{"compound": "Na2ZnSi2O6", "space_group": "Fdd2", "system": "+1.5% axial strain in the [010] direction", "method": "PET-OMat-S+D3(BJ) (machine-learned potential)", "volume per atom [Å3/atom]": 12.9, "lab value": "unstrained Na2ZnSi2O6 (Fdd2): volume 12.87 Å³/atom (diffraction)"}
{"compound": "half-Heusler TiPtGe", "system": "+1% equibiaxial strain in (111)", "method": "PET-MAD-S 1.6 (machine-learned potential)", "lowest zone-center optical phonon frequency (negative if imaginary) [cm^-1]": 201.3}
{"compound": "CdZn2In2O6", "space_group": "R3m", "system": "-1.6% biaxial strain in the (11-20) plane", "method": "DFT-PBE", "effective mass of electrons [m_0]": 0.13}
{"compound": "zinc blende gallium(III) nitride", "method": "GW (G₀W₀@LDA)", "calculated lowest direct band-gap energy E_dir [eV]": 3.048, "lab value": "band gap 3.3 eV (zincblende, direct)"}
{"compound": "Cu2PbTiO4", "space_group": "I-4m2", "method": "MACE-MPA-0 (machine-learned potential)", "remark": "without LO-TO splitting", "highest Γ-point phonon frequency [cm^-1]": 485}
{"compound": "rutile titania", "space_group": "P42/mnm", "system": "-1.2% axial strain in the [001] direction", "method": "DFT-PBEsol", "calculated bandgap energy [eV]": 1.77, "lab value": "unstrained TiO2 (rutile, P42/mnm): band gap 3.0 eV"}
{"compound": "half-Heusler ZrCoAs", "method": "WC", "directionally averaged hole effective mass (harmonic mean) [m_0]": 1.214}
{"compound": "YTaO4", "space_group": "I-4m2", "method": "MACE-MPA-0 (machine-learned potential)", "volume per atom [Å3/atom]": 15.2, "lab value": "YTaO4 (P2/c): volume 12.22 Å³/atom (diffraction)"}